Simulation summary

According to PBE, the (1 1 0) surface of orthorhombic PdNiAg2 [Pmmm] (4.6 Å film) has a N(E) within ~0.2 eV of E_F of 1.017 states/eV per atom, a spin polarization near E_F of -58.84 % and a largest on-site spin moment of 0.663 μ_B.

At the r²SCAN+SOC level, neutral S_W in hexagonal NbW2MoS8 [P-6m2] (36-atom cell) shows a N(E) within ~0.4 eV of E_F of 0.277 states/eV per atom.

At the PBE level, Al substituting for Sn in SnGe9 [R3m] (1 in 4) (remark: doubtful: it includes the strain energy of another functional's geometry) shows a substitution energy of -0.21 eV.

According to PBEsol+D3(BJ), MgHgSe2 [P-4m2] has an average volume per atom of 27.3 Å³ per atom.

According to LDA, trigonal MoReS3Se [P3m1] (under -3% of biaxial strain in the (0001) plane) has a N(E) within ~0.4 eV of E_F of 0.268 states/eV per atom.

According to LDA, the (1 0 1) surface of tetragonal PdPb2 [I4/mcm] (4.5 Å film) (remark: doubtful: it includes the strain energy of another functional's geometry) has a surface energy per unit area of 0.80 J m-2.

At the LDA level, TaN [P-62m] shows a ΔH_f of -1.54 eV atom⁻¹. As measured, TaN (phase not stated) has a formation enthalpy of -252.4 kJ/mol, or -1.308 eV/atom (298 K).

According to PBE, LaSc3N4 [Cmmm] has an a of 6.734 Å, a cell length b of 9.484 Å and a c of 3.337 Å.

According to HSEsol, the (1 1 1) surface of vacancy-ordered double perovskite rubidium hexachloropalladate(IV) (17.1 Å film) has an ionization energy of 7.72 eV.

According to PBEsol, orthorhombic GeSi5 [Pmma] has a calculated widest DOS gap near the Fermi level E_F of 0.350 eV and a calculated HOMO-LUMO energy gap ΔE_HL of 0.350 eV.

According to PBEsol, cubic BaSrSbVO6 [F-43m] has a volumetric mass density of 6.397 g/cm^3, an average nearest-neighbor distance ⟨d_NN⟩ of 2.163 Å, an a of 8.003 Å, an avg. distance from Ba to its 12 NNs of 2.829 Å and an avg. distance from Sr to its 12 NNs of 2.829 Å.

At the optB88-vdW level, a 2D form of monoclinic ordered W0.5Mo0.5S2 [Pm] (2 layers) (remark: doubtful) shows an electron affinity χ of 4.43 eV.

According to r²SCAN+rVV10, hexagonal NbWTe4 [P-6m2] has a N(E) within ~0.4 eV of E_F of 0.440 states/eV per atom.

According to r²SCAN+rVV10, the (0001) surface of alpha-quartz SiO2 [P3121] (11.0 Å film) has an ionization energy of 8.73 eV. In experiments on SiO2 (amorphous), the ionisation energy is 9.4 eV.

According to PBE, rhombohedral ordered AlP0.2As0.8 [R3m] has an a of 4.020 Å, a c of 49.25 Å, a volumetric mass density of 3.364 g/cm^3, an average nearest-neighbor distance ⟨d_NN⟩ of 2.450 Å and a shortest nearest-neighbor distance of 2.388 Å.

According to HSE06@PBE, the (1 1 0) surface of cubic indium(III) phosphide [F-43m] (10.4 Å film) has an electron affinity χ of 3.94 eV. As measured, it has an electron affinity of 4.38 eV (single crystal, (110) face, photoelectric threshold minus gap).

According to SevenNet-l3i5 (machine-learned potential), a neutral Zr vacancy in HfZrS3Te [P3m1] (24-atom cell, from the pure elements) (remark: doubtful: it includes the strain energy of another functional's geometry) has a formation energy of 4.31 eV.

At the PBEsol level, neutral V_Si in monoclinic SiGe2N4 [P2_1/m] (28-atom cell) (remark: doubtful) shows a largest on-site spin moment of 0.344 μ_B.

According to revPBE, the (001) surface of CoPtGeSi [P21] (11.0 Å film) has a work function Φ of 4.98 eV.

According to HSE06, the (11-20) surface of In3GaN4 [R3m] (3.4 Å film) has a calculated minimum direct energy gap of 2.274 eV.

At the PBE level, gamma-TiCu shows a N(E) within ~0.2 eV of E_F of 0.625 states/eV per atom and an avg. Fermi velocity v_F of 3.770 10⁵ m/s.

According to r²SCAN+rVV10, the (11-20) surface of PbSnSSe [R3m] (6.4 Å film) has an electron affinity χ of 3.96 eV.

According to PBE, the (0 0 1) surface of stolzite (lead(II) tungstate) (9.0 Å film) has a surface energy per unit area of 0.31 J m-2.

At the PBEsol level, the (1 1 0) surface of cubic gallium(III) phosphide (7.8 Å film) shows an ionization energy of 5.39 eV. Experiment gives it an ionisation energy of 5.95 eV ((110) face).

According to GFN1-xTB (tight binding), Sb_Se (next to 3 Nb) in trigonal NbWS2Se2 [P3m1] (1 in 8) has a N(E) within ~0.4 eV of E_F of 0.554 states/eV per atom.

At the RPBE level, neutral H_i in orthorhombic ordered Si0.5Ge0.5 [Imm2] (32-atom cell, Ge-rich) (remark: doubtful: it includes the strain energy of another functional's geometry) shows a formation energy of 1.17 eV.

At the SCAN level, a neutral Sn vacancy in rutile SnO2 [P42/mnm] (24-atom cell, O-rich) (remark: doubtful: it includes the strain energy of another functional's geometry) shows a formation energy of 6.96 eV.

According to PBE, Si substituting for P (next to 4 Al) in InGaAl2P4 [P3m1] (25% Si) has a calculated HOMO-LUMO energy gap ΔE_HL of 0.000 eV.

According to Tersoff (force field), germanium-I has a bulk modulus B of 76 GPa. In experiments on it, the bulk modulus is 77 GPa (diamond structure, single crystal).

At the LDA level, neutral V_S in a sheet of tantalum(IV) sulfide (36-atom cell) shows a thickness between the outermost atoms of 3.347 Å, a mean outward relaxation of the nearest neighbours around the defect of 0.422 Å and a maximum displacement of a host atom from its unrelaxed position of 0.439 Å.

At the MACE-MPA-0 (machine-learned potential) level, Pd_Ni (next to 4 Al and 10 Ni) in tetragonal Ni3Al2 [P4/mmm] (1 in 24) shows a substitution energy of -0.12 eV.

According to vdW-DF-C09, monoclinic ordered In0.5Ga0.25Al0.25As [Cm] has an average volume per atom of 26.1 Å³ per atom.